First-principles data

monoclinic Li2ZrO3 (space group C2/c)
functional: G0W0@r²SCAN
least direct gap by G0W0 from r2SCAN: 6.33 eV
excess of the least direct gap over the band gap by G0W0 from r2SCAN: 0.02 eV
experiment: smallest direct gap = 5.5 eV (powder, UV-vis diffuse reflectance)

Tl₅S₂Br (space group I4/mcm), start: r²SCAN
functional: G0W0@r²SCAN
least direct gap by G0W0 from r2SCAN: 1.03 eV
excess of the least direct gap over the band gap by G0W0 from r2SCAN: 0.00 eV

BaGa₂GeSe₆ (space group P1), start: r²SCAN
functional: G0W0@r²SCAN
least direct gap by G0W0 from r2SCAN: 3.26 eV
excess of the least direct gap over the band gap by G0W0 from r2SCAN: 0.05 eV
experiment: BaGa2GeSe6 (R3): band gap = 2.38 eV

CsCl-type RbCl
functional: G0W0@r²SCAN
least direct gap by G0W0 from r2SCAN: 8.41 eV
excess of the least direct gap over the band gap by G0W0 from r2SCAN: 0.09 eV
experiment: RbCl (Fm-3m): band gap = 8.29 eV

Sr₃AsF₃ (space group Pm3̄m)
functional: G0W0@r²SCAN
least direct gap by G0W0 from r2SCAN: 3.62 eV
excess of the least direct gap over the band gap by G0W0 from r2SCAN: 0.00 eV

Al₂Si₃O₈F₂ (space group P1), start: r²SCAN
functional: G0W0@r²SCAN
least direct gap by G0W0 from r2SCAN: 9.58 eV
excess of the least direct gap over the band gap by G0W0 from r2SCAN: 0.00 eV

Rb₂In₂H₃ (space group C2/m), start: r²SCAN
functional: G0W0@r²SCAN
least direct gap by G0W0 from r2SCAN: 1.30 eV
excess of the least direct gap over the band gap by G0W0 from r2SCAN: 0.06 eV

LiClO4·H2O (space group P1)
functional: G0W0@r²SCAN
least direct gap by G0W0 from r2SCAN: 10.42 eV
excess of the least direct gap over the band gap by G0W0 from r2SCAN: 0.32 eV

LiSrH3 (space group P-3m1)
functional: G0W0@r²SCAN
least direct gap by G0W0 from r2SCAN: 4.19 eV
excess of the least direct gap over the band gap by G0W0 from r2SCAN: 0.01 eV

RbBaAlF6 (space group F-43m), start: r²SCAN
functional: G0W0@r²SCAN
least direct gap by G0W0 from r2SCAN: 12.49 eV
excess of the least direct gap over the band gap by G0W0 from r2SCAN: 0.00 eV

ilmenite-type MgSiO₃
functional: G0W0@r²SCAN
least direct gap by G0W0 from r2SCAN: 9.81 eV
excess of the least direct gap over the band gap by G0W0 from r2SCAN: 0.11 eV
experiment: MgSiO3 (enstatite, Pbca): band gap = 8.8 eV (300 K, normal-incidence specular reflectance)

ZnHfN₂ (space group P3m1), start: r²SCAN
functional: G0W0@r²SCAN
least direct gap by G0W0 from r2SCAN: 3.76 eV
excess of the least direct gap over the band gap by G0W0 from r2SCAN: 0.38 eV

Cs2AgAlC6 (space group Imm2)
functional: G0W0@r²SCAN
least direct gap by G0W0 from r2SCAN: 5.47 eV
excess of the least direct gap over the band gap by G0W0 from r2SCAN: 0.05 eV

LaH₃ (space group P6₃cm)
functional: G0W0@r²SCAN
least direct gap by G0W0 from r2SCAN: 1.75 eV
excess of the least direct gap over the band gap by G0W0 from r2SCAN: 0.00 eV
experiment: LaH3 (Fm-3m): optical gap = 1.87 eV

NaNbN2 (space group R-3m)
functional: G0W0@r²SCAN
least direct gap by G0W0 from r2SCAN: 2.07 eV
excess of the least direct gap over the band gap by G0W0 from r2SCAN: 0.28 eV

quartz-type BPO₄
functional: G0W0@r²SCAN
least direct gap by G0W0 from r2SCAN: 11.21 eV
excess of the least direct gap over the band gap by G0W0 from r2SCAN: 0.14 eV

Ba₃Sc₄O₉ (space group R3̄m), start: r²SCAN
functional: G0W0@r²SCAN
least direct gap by G0W0 from r2SCAN: 5.65 eV
excess of the least direct gap over the band gap by G0W0 from r2SCAN: 0.30 eV

Be₂(BH₄)F₃ (space group P2₁), start: r²SCAN
functional: G0W0@r²SCAN
least direct gap by G0W0 from r2SCAN: 10.75 eV
excess of the least direct gap over the band gap by G0W0 from r2SCAN: 0.02 eV

M'-type LuTaO₄
functional: G0W0@r²SCAN
least direct gap by G0W0 from r2SCAN: 6.71 eV
excess of the least direct gap over the band gap by G0W0 from r2SCAN: 0.35 eV

Lu₂O₂(SO₄) (space group C2/c)
functional: G0W0@r²SCAN
least direct gap by G0W0 from r2SCAN: 8.14 eV
excess of the least direct gap over the band gap by G0W0 from r2SCAN: 0.06 eV

Rb3CuO2 (space group P42/mnm), start: r²SCAN
functional: G0W0@r²SCAN
least direct gap by G0W0 from r2SCAN: 3.32 eV
excess of the least direct gap over the band gap by G0W0 from r2SCAN: 0.00 eV

CsMgCl₃ (space group P6₃/mmc)
functional: G0W0@r²SCAN
least direct gap by G0W0 from r2SCAN: 8.62 eV
excess of the least direct gap over the band gap by G0W0 from r2SCAN: 0.00 eV
experiment: band gap = 8.5 eV

SiO2 (space group I4/m), start: r²SCAN
functional: G0W0@r²SCAN
least direct gap by G0W0 from r2SCAN: 9.75 eV
excess of the least direct gap over the band gap by G0W0 from r2SCAN: 0.00 eV
experiment: SiO2 (P42/mnm): optical gap = 8.75 eV (single crystal, 290 K, optical absorption threshold)

cubic perovskite SrZrO₃
functional: G0W0@r²SCAN
least direct gap by G0W0 from r2SCAN: 5.90 eV
excess of the least direct gap over the band gap by G0W0 from r2SCAN: 0.41 eV